[rev-vdW-DF2] TaHf2SSe5 (Cm): electronic density of states near the Fermi level (within about 0.2 eV) = 0.329 states/eV per atom
[r2SCAN+rVV10] WC-type molybdenum monocarbide, +3.6% shear, axes [0001] and [11-20]: electronic density of states near the Fermi level (within about 0.2 eV) = 0.200 states/eV per atom, avg. Fermi velocity v_F = 5.786 10⁵ m/s, strain energy per atom = 11.23 meV atom⁻¹, shear stress τ = 9.665 GPa
[TPSS] molybdenum chromium aluminum carbide (Mo3CrAl2C2) (P3m1): electronic density of states near the Fermi level (within about 0.2 eV) = 0.644 states/eV per atom
[r2SCAN+rVV10] La3Pd2Ge2 (Immm): electronic density of states near the Fermi level (within about 0.2 eV) = 0.753 states/eV per atom
[PBEsol+SOC] UIrAl intermetallic (P-62m): electronic density of states near the Fermi level (within about 0.2 eV) = 1.647 states/eV per atom, largest single-site spin moment (m_max) = 1.213 Bohr magnetons, maximum on-site orbital magnetic moment (absolute value) = 1.442 Bohr magnetons; vs expt.: ordered moment 0.93 μB (for U, neutron diffraction)
[PBEsol] CrNi3Se2S2 (Cmm2): electronic density of states near the Fermi level (within about 0.2 eV) = 1.018 states/eV per atom
[LDA] In3BN2P2 (P3m1), -3.6% biaxial strain in the (0001) plane: electronic density of states near the Fermi level (within about 0.2 eV) = 0.148 states/eV per atom
[rMS-RPBEl] ZnSiSe (P3m1), external pressure of 1 GPa: electronic density of states near the Fermi level (within about 0.2 eV) = 0.300 states/eV per atom, avg. Fermi velocity v_F = 9.235 10⁵ m/s
[PBEsol+D3(BJ)] lead phosphide (PbP) (P-3m1): electronic density of states near the Fermi level (within about 0.2 eV) = 0.505 states/eV per atom, avg. Fermi velocity v_F = 8.627 10⁵ m/s
[LDA] NpAsTe (P4/nmm): electronic density of states near the Fermi level (within about 0.2 eV) = 2.959 states/eV per atom, spin polarization P close to the Fermi level = 92.72 %, largest single-site spin moment (m_max) = 3.522 Bohr magnetons
[vdW-DF3-opt2] TaV2Si6 (C222): electronic density of states near the Fermi level (within about 0.2 eV) = 0.493 states/eV per atom
[LDA] strontium hafnium tin selenide (Sr2HfSnSe6) (P4mm): electronic density of states near the Fermi level (within about 0.2 eV) = 0.417 states/eV per atom
[optPBE-vdW] BaIn6Sn2 intermetallic (P4/mmm) (remark: doubtful): electronic density of states near the Fermi level (within about 0.2 eV) = 0.657 states/eV per atom
[LDA] MgSc3Pt2 intermetallic (P4/mmm): electronic density of states near the Fermi level (within about 0.2 eV) = 0.753 states/eV per atom
[MVS] Cu3Al5 intermetallic (C2/m), external pressure of 16 GPa: electronic density of states near the Fermi level (within about 0.2 eV) = 0.288 states/eV per atom
[PBEsol] scandium platinum telluride (Sc6PtTe2) (P-62m): electronic density of states near the Fermi level (within about 0.2 eV) = 1.212 states/eV per atom, shear modulus (VRH average) = 31.39 GPa, E_VRH = 83.62 GPa, elastic stiffness c11 = 117.9 GPa, elastic stiffness c12 = 86.24 GPa, elastic stiffness c13 = 55.74 GPa